First-principles data

1. L21 Ni2ZrAl: GGA-PBEsol a 6.058 Å; vs measured: a = 6.12 Å
2. alpha-BeCl2 (space group Ibam): B3LYP (remark: it relaxed far from the starting structure) formation energy from the elements -1.65 eV atom⁻¹; vs measured: formation enthalpy -494 kJ/mol (SiS2 type)
3. SmNbO4 (samarium niobium oxide) (space group C2/c): LDA a 7.022 Å, lattice parameter b 10.977 Å, c 5.059 Å, ∠(a, c) 130.69 degrees; vs measured: b = 11.18 Å (powder XRD, on the paper's own axes)
4. rocksalt LiH: RPBE sound velocity, longitudinal 10.5 km/s, vT 7.06 km/s, T_Debye 1123 K; vs measured: longitudinal speed of sound 10.15 km/s (polycrystal, 298 K, 7Li isotope, Voigt average of single-crystal constants, ultrasound), transverse speed of sound 6.7 km/s (polycrystal, 298 K, 7Li isotope, shock waves), Debye temperature 1190 K (calorimetric, 7LiH, low-temperature value)
5. BaB6 (barium boride) (space group Pm-3m): vdW-DF3-opt2 cell volume per atom 11.0 Å³ per atom; vs measured: volume 11.11 Å³/atom (diffraction)
6. pyrite FeS2 (space group Pa-3): r2SCAN+rVV10 stiffness matrix element C33 422 GPa, stiffness matrix element C44 124 GPa, stiffness matrix element C66 124 GPa; vs measured: C44 105.5 GPa (pyrite, single crystal, 298 K)
7. Fe2SiO4 (space group Pnma): vdW-DF-cx (remark: in its own antiferromagnetic order) magnetic moment per atom 0.00 μ_B/atom
8. L12 Pd3Pb: GGA-PBEsol a 4.038 Å; vs measured: a = 4.024 Å (cubic (fcc))
9. sphalerite-type CuF: vdW-DF2 magnetic moment per atom 0.00 μ_B/atom
10. eta-TiNi3 (space group P63/mmc): optB86b-vdW a 5.066 Å, c 8.266 Å; vs measured: a = 5.101, c = 8.307 Å (D0_24)
11. NiCO3 (space group R-3c): rVV10 Ni spin magnetic moment ms 1.55 μ_B; vs measured: ordered moment 1.9 μB (for Ni, at 4.5 K, by neutron diffraction, on a powder)
12. intermetallic Sc2Co (space group I4/mcm): BLYP formation energy from the elements -0.34 eV atom⁻¹; vs measured: formation enthalpy -80.2 kJ/mol (give or take 0.02, by direct synthesis calorimetry)
13. zinc-blende HgSe (space group F-43m): LAK a 6.307 Å; vs measured: a = 6.084 Å (zincblende, 298 K)
14. Be (space group P63/mmc): PBEsol, at 300 K with vibrations, on the crystal relaxed again in that cell volume per atom 8.0 Å³ per atom; vs measured: volume 8.11 Å³/atom (diffraction)
15. RbTiO(PO4) (space group Pna21): GGA-PBEsol stiffness matrix element C33 165 GPa, stiffness matrix element C44 54.8 GPa, stiffness matrix element C66 44.5 GPa
16. CrB-type NbB: HSE06 T_Debye 791 K; vs measured: Debye temperature 566 K (calorimetric, traces of Nb3B2, low-temperature specific heat)
17. BaZnF4 (barium zinc fluoride) (space group Cmc21): LAK bulk modulus 65 GPa
18. uvarovite (Ca3Cr2Si3O12): GGA-PBEsol formation energy from the elements -2.83 eV atom⁻¹; vs measured: formation enthalpy -6034.6 kJ/mol (uvarovite, 298 K)
19. KOs2O6 (potassium osmium oxide) (space group Fd-3m): r2SCAN0 a 10.034 Å; vs measured: a = 10.09 Å (beta-pyrochlore)
20. CsHoZnTe3 (cesium holmium zinc telluride) (space group Cmcm): r2SCAN+D3 formation energy from the elements -1.30 eV atom⁻¹
21. rock-salt RbI (space group Fm-3m): RPBE bulk modulus 7 GPa; vs measured: bulk modulus 10.5 GPa (rock-salt)
22. B2 CoAl (space group Pm-3m): optB88-vdW a 2.845 Å; vs measured: a = 2.86 Å (CsCl type)
23. scheelite-type BaWO4: PBE0 calculated smallest valence-to-conduction band separation at the same k-point 7.24 eV
24. Mg2GeSe4 (space group Pnma), on the r2SCAN structure: G0W0 from r2SCAN calculated smallest valence-to-conduction band separation at the same k-point 3.20 eV; vs measured: band gap 2.02 eV (orthorhombic, single crystal)